| Formula | Space group | Method | Result | observed |
|---|---|---|---|---|
| Sr₂FePtO₆ | P2₁/c | r2SCAN+U | log moment slope with log volume 0.02; hydrostatic bulk modulus 170 GPa | - |
| YVO₃ | Imma | r2SCAN+U | largest spin moment within a sphere 1.50 μB; best other order less best altermagnet -44 meV per magnetic atom | YVO3 (low-temperature perovskite phase (below 75 K), Pnma): ordered moment = 1.72 μB (single crystal, for V, neutron diffraction magnetic refinement) |
| ordered Sr₀.₅Ca₀.₅Zn₂ | Imm2 | r2SCAN | width of hyperbolic range 0.00 eV; mean interband ε2 from 800 to 2500 nm 39 | - |
| TiNbFe₂ | P4/mmm | r2SCAN | electrons per atom (filled shells, Ti 3d) 2.9; band centre from the Fermi level (filled shells, Ti 3d) -1.98 eV; electrons per atom (filled shells, Nb 4d) 4.4; band centre from the Fermi level (filled shells, Nb 4d) -2.68 eV; electrons per atom (filled shells, Fe 3d) 6.8; band centre from the Fermi level (filled shells, Fe 3d) -2.14 eV | - |
| Rb2ZrS4 | Pbca | r2SCAN+rVV10 | field gradient Vzz (Zr) 6.37 ×10²¹ V/m²; field gradient's asymmetry (Zr) 0.70; quadrupole coupling size (Zr) 27.1 MHz; highest NQR line (Zr) 7.54 MHz | - |
| Rb₆PuO₆ | R3̄ | r2SCAN+U | net moment 0.15 μB per atom | - |
| LaCu4 | I-4m2 | r2SCAN | reflectance (450 nm) 50 %; reflectance (550 nm) 53 %; reflectance (633 nm) 65 %; reflectance (650 nm) 66 % | - |
| Ba₃Bi₂MgO₉ | P3̄m1 | r2SCAN | bulk over shear modulus 1.54; longitudinal sound speed 5.38 km/s; transverse sound speed 3.17 km/s; mean sound speed 3.52 km/s; Debye temperature 427 K; minimum lattice thermal conductivity 1.1 W/(m K) | - |
| Mg3InGa7 | Cmcm | r2SCAN | plasma frequency 4.61 eV; rms Fermi velocity 7.72 ×10⁵ m/s; resistivity times mean free path 19.0 ×10⁻¹⁶ Ω m²; lowest plasma frequency 3.47 eV; highest plasma frequency 5.52 eV; resistivity times mean free path along best axis 13.6 ×10⁻¹⁶ Ω m² | - |
| AcCoOsO6 | P312 | HSE06 | sizes of the largest moments within atomic spheres (Os) 0.89 μB; sizes of the largest moments within atomic spheres (O) 0.12 μB | - |
| C₁₁H₁₅N₃O₃S | P1̄ | r2SCAN+rVV10 | electron mass (at 20° from [1−10]) 2.3 m_e; electron mass (at 28° from [110]) 4.4 m_e; electron mass (at 19° from the normal to the ab plane) 11 m_e | - |
| C8H7FO2 | P21/c | r2SCAN+rVV10 shifted to the HSE06 gap | refractive index at 589 nm (along a) 1.58; refractive index at 589 nm (perpendicular to the ab plane) 1.91; refractive index at 589 nm (along b) 1.96 | - |
| Pt₂TiS₆ | C2/m | HSE06 | theoretical least direct gap 1.42 eV; theoretical band gap with spin-orbit coupling 1.37 eV; theoretical least direct gap with spin-orbit coupling 1.39 eV | - |
| Mg₃Pt₄Ga | I4/mmm | r2SCAN | theoretical band gap 0.00 eV | - |
| MgPd₆Pt | Fm3̄m | r2SCAN | reflectance (450 nm) 61 %; reflectance (550 nm) 69 %; reflectance (633 nm) 74 %; reflectance (650 nm) 76 % | - |
| CsLaTeBr₂ | Cmcm | r2SCAN+rVV10 shifted to the HSE06 gap | refractive index at long wavelengths 2.10; electronic permittivity 4.42; refractive index at 589 nm 2.23; birefringence at long wavelengths 0.211; birefringence at 589 nm 0.289; onset of direct absorption at 1 per μm 1.85 eV | - |